Simulation summary

With r2SCAN, we obtain for Fe-site Co in tetragonal FeAl3Si2 [I4cm, tetragonal] (1 in 4) a cell length a of 6.002 Å, a lattice parameter c of 9.507 Å, a mean dopant-site bond length (CN = 10) of 2.476 Å and an atomic volume change ΔΩ/Ω0 of -0.145 %. With r2SCAN, we obtain for Cu-site Pd in tetragonal Ti3WCu2 [P4/mmm, tetragonal] (25% Pd) a cell length a of 3.149 Å, a lattice parameter c of 9.160 Å, a mean dopant-site bond length (CN = 14) of 2.893 Å and an atomic volume change ΔΩ/Ω0 of 1.621 %. Calculations on trigonal Hf2SeTe3 [P-3m1, trigonal] with r2SCAN+D3(BJ) yield a cell length a of 7.828 Å and a lattice parameter c of 6.708 Å. With HSE06, we obtain for Br-site Cl (site 1 of 2) in monoclinic Li2BrI [Cm, monoclinic] (1 in 12) a cell length a of 14.32 Å, a length of lattice vector b of 4.338 Å, a lattice parameter c of 7.483 Å, a mean dopant-site bond length (CN = 4) of 2.423 Å and an atomic volume change ΔΩ/Ω0 of -0.783 %. Calculations on cubic Zr3AuN [Pm-3m, cubic] with r2SCAN yield a cell length a of 4.446 Å, a ρ of 9.158 g/cm3, a mean nearest-neighbor separation of 2.407 Å and a mean Zr–neighbor distance (2 nearest neighbors) of 2.223 Å. With r2SCAN, we obtain for CsZn4P2As [P4/mmm] a cell length a of 4.096 Å and a lattice parameter c of 10.55 Å. Calculations on Zn-site Cu in monoclinic Rb4CdZnSn2 [C2/m, monoclinic] (1 in 4) with r2SCAN yield a cell length a of 8.565 Å, a length of lattice vector b of 11.33 Å, a lattice parameter c of 6.698 Å, a mean dopant-site bond length (CN = 2) of 2.547 Å and an atomic volume change ΔΩ/Ω0 of -0.481 %. With r2SCAN, we obtain for monoclinic Al3B2As5 [Cm, monoclinic] a cell length a of 6.591 Å, a length of lattice vector b of 18.71 Å and a lattice parameter c of 3.724 Å. Calculations on Se-site As (site 2 of 4) in trigonal Ta2WSe4Te2 [P3m1, trigonal] (1 in 16) with r2SCAN+rVV10 yield a cell length a of 3.477 Å, a lattice parameter c of 20.70 Å, a mean dopant-site bond length (CN = 3) of 2.562 Å and an atomic volume change ΔΩ/Ω0 of 0.050 %. With r2SCAN, we obtain for Pd3Ni3GeSi5 [P4mm] a cell length a of 3.270 Å and a lattice parameter c of 14.68 Å. With r2SCAN, we obtain for monoclinic Ag2CdSiSe2Te2 [C2, monoclinic] a cell length a of 13.65 Å, a length of lattice vector b of 6.086 Å and a lattice parameter c of 6.044 Å. Calculations on Br substituting for Se (site 2 of 4) in Ge8S3Se4Te [Cm] (1 in 12) with PBEsol yield a cell length a of 6.791 Å, a length of lattice vector b of 3.876 Å, a lattice parameter c of 26.26 Å, a mean dopant-site bond length (CN = 6) of 2.975 Å and an atomic volume change ΔΩ/Ω0 of 0.705 %. Calculations on Cu-site Si in CsCl-type PdCu (12.5% Si) with r2SCAN yield a cell length a of 2.975 Å, a mean dopant-site bond length (CN = 8) of 2.519 Å and an atomic volume change ΔΩ/Ω0 of -0.434 %. With HSE06, we obtain for S-site P (next to 3 Bi) in monoclinic ScBiS3 [P21/m, monoclinic] (1 in 24) a cell length a of 6.386 Å, a length of lattice vector b of 3.833 Å, a lattice parameter c of 11.35 Å, a mean dopant-site bond length (CN = 3) of 2.841 Å and an atomic volume change ΔΩ/Ω0 of 0.752 %. Calculations on trigonal sodium hexafluorozirconate (Na2ZrF6) [P-31m, trigonal] with PBEsol yield a cell length a of 5.514 Å and a lattice parameter c of 4.808 Å. Calculations on Zn substituting for Cr in C11b Cr2Al [I4/mmm] (1 in 18) with r2SCAN yield a cell length a of 2.926 Å, a lattice parameter c of 8.705 Å, a mean dopant-site bond length (CN = 4) of 2.519 Å and an atomic volume change ΔΩ/Ω0 of 0.592 %. With r2SCAN, we obtain for hexagonal Ca5Bi3O12 [P-62m, hexagonal] a cell length a of 9.694 Å and a lattice parameter c of 3.401 Å. With r2SCAN, we obtain for tetragonal Nb2Ni2GeSi [P4mm, tetragonal] a cell length a of 3.584 Å and a lattice parameter c of 6.475 Å. With r2SCAN, we obtain for Ni substituting for Pd (site 1 of 2) in TiAl3-type Pd3In [I4/mmm] (1 in 24) a cell length a of 4.119 Å, a lattice parameter c of 7.478 Å, a mean dopant-site bond length (CN = 12) of 2.784 Å and an atomic volume change ΔΩ/Ω0 of -0.777 %. With r2SCAN, we obtain for Sn substituting for Hf in HfTa2N [P4/nmm] (1 in 8) a cell length a of 3.333 Å, a lattice parameter c of 10.98 Å, a mean dopant-site bond length (CN = 5) of 2.483 Å and an atomic volume change ΔΩ/Ω0 of 0.923 %. With r2SCAN, we obtain for Ir-site Rh in hexagonal calcium iridate (CaIrO3) [P6322, hexagonal] (1 in 6) a cell length a of 5.490 Å, a lattice parameter c of 5.163 Å, a mean dopant-site bond length (CN = 6) of 2.037 Å and an atomic volume change ΔΩ/Ω0 of -0.205 %. Calculations on Au7AgIn2Sn2 [C2/m] with r2SCAN yield a cell length a of 5.603 Å, a length of lattice vector b of 5.602 Å and a lattice parameter c of 17.34 Å. With PBEsol, we obtain for hexagonal NbCo2 [P63/mmc, hexagonal] a cell length a of 4.712 Å, a lattice parameter c of 7.651 Å, a ρ of 9.517 g/cm3, a mean nearest-neighbor separation of 2.475 Å and a shortest interatomic distance of 2.333 Å. Calculations on monoclinic Hg4BiS2Cl5 [P21, monoclinic] with r2SCAN yield a cell length a of 8.134 Å, a length of lattice vector b of 10.49 Å, a lattice parameter c of 8.898 Å and a β angle of the conventional unit cell of 112.4 degrees. In experiments on it, a = 8.015, b = 10.457, c = 8.753 Å (powder X-ray diffraction, on the paper's own axes). With PBEsol, we obtain for tetragonal Tl2PdCuF6 [I4/mmm, tetragonal] a cell length a of 5.890 Å and a lattice parameter c of 8.330 Å. With r2SCAN, we obtain for orthorhombic BaAg2Sn2 [Fmmm, orthorhombic] a cell length a of 6.845 Å, a length of lattice vector b of 6.866 Å, a lattice parameter c of 11.50 Å, a ρ of 7.254 g/cm3, a mean nearest-neighbor separation of 2.996 Å and a mean Sn–neighbor distance (5 nearest neighbors) of 2.830 Å. Experiment gives BaAg2Sn2 (ThCr2Si2 type, I4/mmm) a density of 7.47 g/cm³ (X-ray density, X-ray diffraction). With r2SCAN, we obtain for cubic CaYRhPd [F-43m, cubic] a cell length a of 6.892 Å. With r2SCAN, we obtain for Hf-site Al in hexagonal hafnium diboride (25% Al) a cell length a of 3.086 Å, a lattice parameter c of 3.496 Å, a mean dopant-site bond length (CN = 12) of 2.489 Å and an atomic volume change ΔΩ/Ω0 of -2.718 %. Calculations on rhombohedral MnCu2TeO6 [R3, rhombohedral] with PBEsol (remark: doubtful) yield a cell length a of 5.219 Å and a lattice parameter c of 13.55 Å. With r2SCAN, we obtain for Zr-site Sc in tetragonal Zr2Pd9Zn [P4/mmm, tetragonal] (1 in 4) a cell length a of 3.980 Å, a lattice parameter c of 11.73 Å, a mean dopant-site bond length (CN = 12) of 2.812 Å and an atomic volume change ΔΩ/Ω0 of -0.383 %. Calculations on F-site O in rhombohedral SrCaF2 [R-3m, rhombohedral] (25% O) with r2SCAN yield a cell length a of 4.007 Å, a lattice parameter c of 19.62 Å, a mean dopant-site bond length (CN = 4) of 2.400 Å and an atomic volume change ΔΩ/Ω0 of -1.236 %. Calculations on Ge substituting for Al (site 1 of 2) in In2GaAl3Sb6 [P1] (1 in 9) with r2SCAN yield a cell length a of 6.313 Å, a length of lattice vector b of 7.724 Å, a lattice parameter c of 8.907 Å and an atomic volume change ΔΩ/Ω0 of 0.964 %.